First-principles data

PBE run on Al3Zr10Sb3 (P-62m, hexagonal) finished: density of states within about 0.4 eV of the Fermi level = 0.649 states/eV per atom
LDA run on ordered NbS1.5Se0.5 (P3m1, trigonal) finished: density of states within about 0.2 eV of the Fermi level = 0.886 states/eV per atom
PBE run on NaLiTa2O6 (Cmmm) (remark: doubtful) finished: hole mass (harmonic mean over directions) = 1.745 m_e
GFN1-xTB (tight binding) run on WMoS4 (P-6m2), +3% biaxial strain in the (0001) plane (remark: doubtful: it relaxed to a cell whose proportions differ from the given one's by over 8%) finished: energy relative to the unstrained cell = 19.64 meV/atom, mean in-plane stress, positive in tension = 5.790 GPa
PBE run on AgY6Zn (P-6m2, hexagonal), same cell size and shape as MgY6Ag finished: density of states within about 0.2 eV of the Fermi level = 1.321 states/eV per atom
r²SCAN run on diamond cubic Si (Fd-3m, cubic) finished: shear modulus (Hill average) = 69.36 GPa, Young's modulus (Hill average) = 168.3 GPa, elastic constant C11 = 169.2 GPa, elastic constant C12 = 62.20 GPa, elastic constant C44 = 82.51 GPa [experiment: shear modulus = 65 GPa (single crystal, approximate), Young's modulus = 160 GPa (300 K, nominal value), C11 = 165.8 GPa (single crystal, 300 K), C12 = 63.9 GPa (diamond, single crystal, pure), C44 = 79.6 GPa (diamond, single crystal, pure)]
PBE run on FeSi (P2_13, cubic), same cell size and shape as RuSi finished: bulk modulus = 63 GPa [experiment: FeSi (B20 cubic, P213): bulk modulus = 168 GPa (300 K, high-pressure powder XRD)]
WC run on TiSe (P63/mmc), +2.4% biaxial strain in the (0001) plane, other dimensions held finished: density of states within about 0.2 eV of the Fermi level = 0.683 states/eV per atom
LAK run on SiGeO4 (Pnc2) (remark: doubtful) finished: hole mass (harmonic mean over directions) = 1.031 m_e
PBEsol run on RbCs2AsBr6 (Fm-3m, cubic), +1% (001) biaxial strain finished: calculated smallest direct gap = 2.852 eV
PBEsol run on SnTiS4 (P-4m2, tetragonal), same cell size and shape as HfSnS4 (remark: doubtful) finished: density of states within about 0.2 eV of the Fermi level = 0.119 states/eV per atom
GFN1-xTB (tight binding) run on MoW2S6 (Cm, monoclinic), (001) biaxial strain, ε∥ = +2.4%, ε⊥ = 0 (remark: doubtful) finished: electron effective mass = 0.70 m_e